First-principles data

A (10-10) slab of GaSc2N3 (gallium scandium nitride) (P-3m1) (10.9-Å-thick slab) was studied in DFT (PBE), where its ionization potential (IP) equals 4.33 eV.

Experiment gives the (001) surface of TiO2 (P42/mnm) an ionisation energy of 7.36 eV (single crystal, (001) face, photoelectron spectroscopy). A (001) slab of rutile TiO2 (5.9-Å-thick slab) was studied in PW91, where its ionization potential (IP) equals 6.95 eV.

Within PBE+D3, a (100) slab of intermetallic Sr2Bi (I4/mmm) (5.0-Å-thick slab) is found to have an ionization potential (IP) of 2.16 eV.

Within DFT-LDA, the (100) surface of ZrO2 (Pca21) (10.6 Å film) is found to have an ionization potential (IP) of 7.28 eV.